DFT results

| Compound | Space group | System | Method | Volume per atom [A^3/atom] | observed |
|---|---|---|---|---|---|
| monoclinic W$_5$Y | #10 | - | PET-MAD-S 1.6 (machine-learned potential) | 17.4 | - |
| trigonal CdMg$_2$O$_3$ | #164 | 6 GPa | LDA | 9.9 | - |
| cubic RuTa$_3$ | #223 | - | rev-vdW-DF2 | 17.0 | - |
| antifluorite Mg$_2$C | - | (110) in-plane biaxial strain of +0.75% | r2SCAN+D4 | 13.4 | - |
| rhombohedral ZnPt$_3$CaSr | #160 | - | HSE | 19.3 | - |
| rhombohedral AlSe | #166 | - | HSE06+D3(BJ) | 23.8 | - |
| cubic TlLi$_3$ | #225 | 4.5 GPa | HSE | 16.0 | TlLi3 (Fm-3m) at ambient pressure: volume = 18.55 Å³/atom (diffraction) |
| HgZn3SeTe3 | Pmm2 | - | HISS+SOC | 28.3 | - |
| rhombohedral AlHf$_2$C | #160 | - | PET-OMAD-S (machine-learned potential) | 16.3 | - |
| hexagonal ZnAuTi | #194 | - | MACE-MPA-0 (machine-learned potential) | 16.5 | - |
| tetragonal ordered Mg$_{0.5}$Zn$_{0.5}$Te | #115 | (100) in-plane biaxial strain of +1.5% | PET-OMat-S (machine-learned potential) | 32.7 | - |
| tetragonal YLiS$_2$ | #141 | - | AM05 | 20.0 | - |
| orthorhombic V$_2$Mg$_3$O$_8$ | #64 | (001) in-plane biaxial strain of -0.5% | r²SCAN | 10.9 | - |
| tetragonal ordered Ba$_{0.5}$Ca$_{2.5}$GaO | #139 | - | HSE | 23.6 | - |
| tetragonal GaAg$_2$BS$_4$ | #82 | - | mBEEF | 18.9 | - |
| cubic ZnCsSb | #216 | - | PET-OMat-S (machine-learned potential) | 36.6 | - |
| trigonal GaCuSe$_2$ | #156 | - | GGA-PBEsol | 21.7 | GaCuSe2 (I-42d): volume = 21.76 Å³/atom (293 K, diffraction) |
| L10 CoPt | P4/mmm | -2.4% uniaxial strain along [110] | r²SCAN | 13.4 | unstrained CoPt (P4/mmm): volume = 13.34 Å³/atom (diffraction) |
| monoclinic ordered Ge$_{0.5}$Si$_{1.5}$C$_3$ | #8 | 15 GPa | LDA | 9.0 | - |
| Ba3Ti2S7 | I4/mmm | at 1 GPa | r²SCAN | 23.9 | - |
| tetragonal GaZn$_2$CuTe$_4$ | #121 | (100) in-plane biaxial strain of -1.6% | MACE-MPA-0 (machine-learned potential) | 28.8 | - |
| BiMoN3 | Cmcm | - | GGA-PBEsol | 14.2 | - |
| tetragonal AuRb$_5$O$_2$Te | #123 | - | PBEsol+D3 | 32.5 | - |
| orthorhombic PbBa$_2$F$_6$ | #71 | (010) in-plane biaxial strain of +1.6% | GGA-PBEsol | 18.8 | - |